Simulation summary

ordered GaP0.4As0.6 (Cm, #8) / PBE0 / calculated widest gap near the Fermi level 2.588 eV / calculated gap between filled and empty levels 2.588 eV; vs experimental value: GaP0.4As0.6 (alloy, F-43m): band gap 1.91 eV (300 K)
ordered NbPSe0.25S0.75 (C2, #5) / DFT (PBEsol) / energy of formation -0.92 eV/atom
MgSnBi2 (11-20) (R3m, #160), 7.3 Å slab / SevenNet-l3i5 (machine-learned potential) / surface energy 0.22 J/m2
PdNiGeSi (Pmm2, #25), Cu_Ni defect, Cu doping level: 25% / DFT (PBEsol) (remark: doubtful) / lattice constant b 3.296 Å
Sr2ZrTiO6 (I4/m), neutral Sr vacancy, 30-atom cell / DFT (PBEsol) (remark: doubtful: the moment doesn't fit the electron count, so bands are partly filled on this k-mesh) / calculated widest gap near the Fermi level 2.608 eV / calculated gap between filled and empty levels 0.000 eV
ordered GaTe0.25Se0.5S0.25 (P3m1, #156), In_Ga defect (site 1 of 4), 1/16 substitution / DFT-LDA / calculated gap between filled and empty levels 0.047 eV
Si (C2/m, #12) / PET-OMAD-S (machine-learned potential) / volume 20.8 Å³/atom; vs experimental value: Si (Fd-3m): volume 20.02 Å³/atom (298 K, diffraction)
PtTe (R-3m, #166), neutral Te_i defect, 28-atom supercell / DFT (PBEsol) / largest shift of a host atom 2.200 Å
Mg3Se2S (Cmc2_1, #36) / DFT-LDA / mean electron mass 0.20 m_e
SnP (I4mm) / DFT (PBE) / volume 22.8 Å³/atom
ordered SnS1.5Te0.25Se0.25 (Pm, #6) / PBE+D3(BJ) (remark: doubtful) / shear modulus (Hill average) 18.46 GPa / Young's modulus (Hill average) 45.75 GPa / Poisson's ratio (Hill average) 0.239
ordered Cd0.6Zn0.4S0.6Te0.3Se0.1 (P1, #1) / DFT (PBEsol) / energy of formation -0.56 eV/atom
ordered Ge0.5Si0.5O2 (P2_1/c, #14), In_Si defect, In doping level: 25% / DFT (PBEsol) / lattice constant a 5.255 Å / lattice constant b 4.395 Å / lattice constant c 5.269 Å / mean distance from the doped site to its 6 nearest neighbours 2.060 Å / change in volume per atom 7.551 %
TaNbCN (Pm, #6), W_Nb defect (site 3 of 3), 1/6 substitution / DFT (PBE) / density of states within about 0.4 eV of the Fermi level 0.362 states/eV per atom
ordered Sn0.5Ge0.5Se0.25Te0.75 (010) (Cm, #8), 10.8 Å slab / RPBE / calculated band gap 0.70 eV
Ga3AlAs2Bi2 (Cm), (010) surface, 8.6 Å film / DFT (PBE) / ionization energy 4.56 eV
MgSnSSe (11-20) (R3m, #160), 3.9 Å slab / vdW-DF2 / electron affinity 2.84 eV
Cu3Au-type VIr3 / DFT (PBEsol) / density of states within about 0.4 eV of the Fermi level 0.667 states/eV per atom
ordered Cd0.5Zn0.5S0.5Se0.5 (11-20) (P3m1, #156), 8.0 Å slab / HSE06@PBE / ionization energy 6.49 eV
HfTaN2 (P-6m2), (11-20) surface, 7.5 Å film / r2SCAN meta-GGA (remark: doubtful: it includes the strain energy of another functional's geometry) / surface energy 2.55 J/m2
Hf3ZrO8 (P1), neutral O vacancy (site 1 of 8), 24-atom cell, from the pure elements / DFT (PBE) / defect formation energy 6.09 eV
ilmenite-type MnSnO3, neutral Mn_Sn defect, pure-element reservoirs, 40-atom supercell / AM05 (remark: doubtful: it includes the strain energy of another functional's geometry) / defect formation energy -0.13 eV
Na2AgCuI4 (P-42m) / PET-MAD-S 1.6 (machine-learned potential) / shear modulus (Hill average) 2.40 GPa / Young's modulus (Hill average) 6.94 GPa / highest zone-centre vibration of the computed cell 174.8 cm⁻¹
ordered Hf0.5Ti0.5SeTe (P2/m, #10), two-dimensional (2D) nanosheet, 1 layer thick / MACE-MPA-0 (machine-learned potential) (remark: doubtful: it includes the strain energy of another functional's geometry) / energy of formation -1.01 eV/atom